Computed values

formula  symmetry  system  theory  remark  atomic volume [Å³ per atom]  expt.
AgHg2GaSe2S2  Fmm2, no. 42  -  LDA  -  24.2  -
CdAl4P4Te  R3m, no. 160  -  BEEF-vdW  -  23.3  -
ordered Fr3SeI0.5Br0.5  P-6m2, no. 187  (0001) plane strained biaxially by +1%  GGA-PBEsol  -  56.9  -
Ir5Ni  P4/mmm, no. 123  -  HSEsol  -  13.2  -
silicon carbide  P4_2/mnm, no. 136  -  PET-OMAD-S (machine-learned potential)  -  10.8  SiC (24-layer polytype, R3m): volume = 10.37 Å³/atom (diffraction)
germanium  P4_32_12, no. 96  -  Tersoff (force field)  -  21.8  volume = 20.45 Å³/atom (diffraction)
YGaCO  R-3m, no. 166  -  MACE-MPA-0 (machine-learned potential)  -  13.7  -
In3Al2NSb4  R3m  -  PET-OMAD-S (machine-learned potential)  -  28.0  -
MgCd2Se3  Cc  -  PET-OMat-S (machine-learned potential)  -  28.9  -
Pb3CdSnS5  R3m, no. 160  -  LDA  -  23.2  -
Co3Ir3Ni2Si4  I-42m, no. 121  -  LDA  -  12.8  -
Bi4O7  P-1  -  LDA  -  15.0  volume = 15.47 Å³/atom (diffraction)
BiPTe  C2/m, no. 12  1 GPa  r2SCAN+D3(BJ)  -  27.0  -
TaRuCu4  F-43m, no. 216  -  GGA-PBEsol  -  12.4  -
lithium thioindate  R3m, no. 160  -  GGA-PBEsol  -  22.4  LiInS2 (Pna21): volume = 22.43 Å³/atom (diffraction)
hcp calcium  -  -  OFR2  -  41.5  Ca (Fm-3m): volume = 43.34 Å³/atom (diffraction)
NbPt2  Fd-3m  -  HSE  -  16.3  NbPt2 (Immm): volume = 15.60 Å³/atom (diffraction)
HfPt2Au  I4/mmm, no. 139  -  LDA  -  16.0  -
RbCd4P2As  R-3m, no. 166  (0001) plane strained biaxially by +1%  MACE-MPA-0 (machine-learned potential)  -  27.0  -
Ca5VO6  C2/m, no. 12  -  r2SCANh  not the ground state  13.0  -
TaTiMo4  P-3m1, no. 164  -  r²SCAN  -  16.0  -
HfS2  Pca21  -  PBEsol0  -  19.2  -
RhCu5  P4/mmm, no. 123  -  HSE  -  12.3  -
NbRu2Cu  P4/mmm, no. 123  -  GGA-PBEsol  -  13.8  -
rhombohedral lanthanum ferrite  -  -  BEEF-vdW  doubtful  12.0  LaFeO3 (Pnma): volume = 12.14 Å³/atom (275 K, diffraction)
Rh2CuGe  P4/mmm, no. 123  -  PET-OMat-S (machine-learned potential)  -  13.5  -
MgCd2Sn  P4/mmm  -  HSE  -  22.9  -
YNiB2  Amm2  +0.75% uniaxial strain along [100]  r²SCAN  -  13.7  -
thortveitite-type yttrium pyrosilicate  -  (001) plane strained biaxially by -1%  r²SCAN  -  12.9  unstrained Y2Si2O7 (C2/m): volume = 12.91 Å³/atom (100 K, diffraction)
Pd3Te2  R32, no. 155  -  HISS  -  21.3  -
ordered Pb2Hg0.5Zn0.5Te3  P3m1, no. 156  -  HSE  -  41.4  -
FeNi3Al4  P4/mmm  +1.2% biaxial strain in the (100) plane  HSE  -  11.8  -